Computed values

P-gold(I) bromide was studied in HSE, where its computed least direct gap equals 2.54 eV.
Within r2SCAN+rVV10, rhombohedral In3S4 (R-3m) is found to have a formation energy of -0.7 eV per atom.
monoclinic MoLuO4 (C2/c) was studied in r2SCAN+U, where its largest atomic moment equals 0.49 μB, its magnetisation equals 0.00 T and its lead of parallel spins over the best other order equals -3 meV per magnetic atom.
cubic Zn4TeS3 (P-43m) was studied in r2SCAN+rVV10, where its elongation of the equilibrium shape equals 1, its flatness of the equilibrium shape equals 1, its share of the equilibrium shape on its main form of face equals 99 %, its mean surface energy of the equilibrium shape equals 0.53 J/m², its formation energy of a 5 nm particle equals -0.716 eV per atom and its sphericity of the equilibrium shape equals 0.907.
Within r²SCAN, the (01-12) surface of Ni2Ga2Ge (P-3m1) (no spin) is found to have a surface energy of 1.1 J/m².
Within r2SCAN, against HSE06's band edges, the point defect Mg_i in rhombohedral Al7GaO12 (R-3) is found to have a defect's deepest level, from the nearer band edge of 1.77 eV.
Within HSE, orthorhombic CaNaAsO4 (Cmcm) is found to have a computed band gap of 5.5 eV.
Within r²SCAN, tetragonal Pd2Mn (I4/mmm) is found to have a magnetic moment of 0.0 μB per atom.
The (010) surface of Sc2Ta3Ge4 (Pnma) was studied in r²SCAN, where its work function equals 4.8 eV.
Within r²SCAN, rhombohedral PbSnB2O6 (R-3) is found to have an electronic permittivity of 3.70, a lowest optical vibration at Γ of 83 cm⁻¹ and a highest vibration at Γ, with the longitudinal shift of 1367 cm⁻¹.
monoclinic Ta2Te3 (C2/m) was studied in r2SCAN+rVV10, where its density equals 9.34 g/cm³, its energy above competing phases equals -20 meV/atom, its cohesive energy equals 5.26 eV/atom and its states at Fermi level equals 0.32 per eV per atom.
Within r²SCAN, Ti5VIr6 (Immm) is found to have a largest atomic moment of 1.50 μB, a magnetisation of 0.00 T, a size of the spin polarisation at Fermi level of 0.00 % and a lead of parallel spins over the best other order of -28 meV per magnetic atom.
Within the study of adsorption in HSE06+D4 (starting from r2SCAN's structures), a (1 3 0) slab of orthorhombic NiW3B3 (Cmcm) is found to have an adsorption energy of H by HSE06+D4 of -1.09 eV.
Within HSE, LiMgAs (F-43m) is found to have a formation energy of -0.9 eV per atom.
Within r2SCAN+rVV10, cubic Al16Ru7Zr6 (Fm-3m) is found to have a shear modulus of 78 GPa and a Young's modulus of 201 GPa.
Within r²SCAN, orthorhombic Co3Fe3Si2 (Pmmm) is found to have a magnetic moment of 1.4 μB per atom. Measurements on Fe1.5Co1.5Si (alloy, Fm-3m) find a saturation moment per atom of 1.405 μB (1.8 K, SQUID magnetometry).